First-principles data

Task: estimate the DFT (r2SCAN) result for P3SV4 (P63/mmc) (no spin).
Answer: V/N 13.2 A^3/atom

Q: What does DFT (r2SCAN) give for titanium vanadium oxide (TiVO4) (P42/m)?
A: The V/N is 12.4 A^3/atom.

Q: What does DFT (r2SCAN) give for intermetallic MgPdAu2 (P4/mmm)?
A: The V/N is 16.3 A^3/atom.

Experiment gives B2C2Lu (P4/mbm) a volume of 9.76 Å³/atom (diffraction).
Q: What does DFT (r2SCAN) give for B2C2Lu (P4/mbm)?
A: The V/N is 9.7 A^3/atom.

In experiments on ScAlO3 (Pnma), the volume is 9.30 Å³/atom (293 K, diffraction).
Task: estimate the DFT (r2SCAN) result for ScAlO3 (P63cm).
Answer: V/N 10.2 A^3/atom

Task: estimate the DFT (r2SCAN) result for cadmium beryllium oxide (Cd5Be2O7) (C2).
Answer: V/N 12.7 A^3/atom

Task: estimate the hybrid DFT (HSE06) result for B3S2Se (C2/m).
Answer: V/N 16.9 A^3/atom

Q: What does r²SCAN+rVV10 give for cesium bismuth oxide (Cs3BiO) (Cm)?
A: The V/N is 39.8 A^3/atom.

Task: estimate the r²SCAN+rVV10 result for F3K3NbO3Tl (P4mm).
Answer: V/N 17.0 A^3/atom

Q: What does optB86b-vdW give for F53ISb18 (P1)?
A: The V/N is 16.8 A^3/atom.

Task: estimate the hybrid DFT (HSE06) result for Ge4MgNi7O16 (R-3m).
Answer: V/N 10.0 A^3/atom

Q: What does r²SCAN+rVV10 give for CsHfLiS2Te (Cmcm) (no spin)?
A: The V/N is 27.7 A^3/atom.

Measurements on Mg4Ta2O9 (P-3c1) find a volume of 10.82 Å³/atom (diffraction).
Task: estimate the DFT (r2SCAN) result for corundum-type Mg4Ta2O9 (P-3c1).
Answer: V/N 10.7 A^3/atom

Task: estimate the DFT (r2SCAN) result for C11Hf19P5S4 (P3m1).
Answer: V/N 15.1 A^3/atom

Task: estimate the DFT (r2SCAN) result for TaMnCu6 (Fm-3m).
Answer: V/N 13.1 A^3/atom

Q: What does r²SCAN+rVV10 give for scandium molybdenum nitride (Sc3MoN4) (P2/c)?
A: The V/N is 10.8 A^3/atom.

Task: estimate the r²SCANh result for O48Te11UW4 (P-1).
Answer: V/N 12.0 A^3/atom

Q: What does DFT (r2SCAN) give for iron cobalt nickel boride (Fe3Co4Ni16B6) (F-43m)?
A: The V/N is 9.6 A^3/atom.

Q: What does r²SCAN+rVV10 give for Nb4S4Sb3Se4 (P-1)?
A: The V/N is 23.6 A^3/atom.

Q: What does DFT (r2SCAN) give for Ge15SbTa48 (P1)?
A: The V/N is 17.4 A^3/atom.

Q: What does DFT (r2SCAN) give for Ba3Ta5O15 (P4/mbm)?
A: The V/N is 13.8 A^3/atom.

Q: What does DFT (r2SCAN) give for intermetallic Hf4PdAu (P4/mmm)?
A: The V/N is 19.8 A^3/atom.

Task: estimate the DFT (r2SCAN) result for indium tin antimonide (InSn4Sb) (R-3m).
Answer: V/N 34.7 A^3/atom

Task: estimate the DFT (r2SCAN) result for gadolinium protactinium zirconium oxide (GdPaZr6O16) (I-4m2).
Answer: V/N 11.8 A^3/atom